crystal & space group & theory & remark & highest optical phonon frequency at Γ [1/cm] & experiment \\
\hline
CaSc2Se4 & P2/m & r²SCAN+rVV10 & without LO-TO splitting & 299 & - \\
lithium peroxide & Immm, No. 71 & r2SCAN & has imaginary modes; without LO-TO splitting & 906 & Li2O2 (P63/mmc): highest zone-centre phonon 788 cm⁻¹ (powder, Raman) \\
Y2NiCoO6 & P21/c & r²SCAN+U & without LO-TO splitting & 605 & - \\
BaAgScSe$_{2}$S & Cmcm, No. 63 & r2SCAN & without LO-TO splitting & 282 & - \\
NaErO$_{2}$ & C2/c, No. 15 & r2SCAN & without LO-TO splitting & 568 & - \\
Li$_{2}$Ga$_{2}$GeS$_{6}$ & Fdd2, No. 43 & r2SCAN & without LO-TO splitting & 417 & - \\
Hg$_{2}$GeO$_{4}$ & Fddd, No. 70 & r2SCAN & without LO-TO splitting & 782 & - \\
Na$_{2}$CaVO(PO$_{4}$)$_{2}$ & Pnma, No. 62 & r²SCAN+U & without LO-TO splitting & 1150 & - \\
Ca2Ag3AsO6 & C2/m & r2SCAN & without LO-TO splitting & 679 & - \\
CaPb$_{2}$UO$_{6}$ & P2$_{1}$/c, No. 14 & r2SCAN & without LO-TO splitting & 700 & - \\
hibonite (calcium hexaaluminate) & - & r2SCAN & has imaginary modes; without LO-TO splitting & 891 & - \\
ZnS$_{2}$O$_{6}$F$_{2}$ & P$\bar{3}$, No. 147 & r²SCAN+rVV10 & without LO-TO splitting & 1245 & - \\
K2Cu3P4O12F4 & P21/c & r2SCAN & without LO-TO splitting & 1200 & - \\
NbBr5 & P-1 & r²SCAN+rVV10 & without LO-TO splitting & 288 & - \\
NiGaCrO$_{4}$ & Imma, No. 74 & r²SCAN+U & without LO-TO splitting & 727 & - \\
Sc$_{3}$NiSi$_{3}$ & C2/m, No. 12 & r2SCAN & without LO-TO splitting & 391 & - \\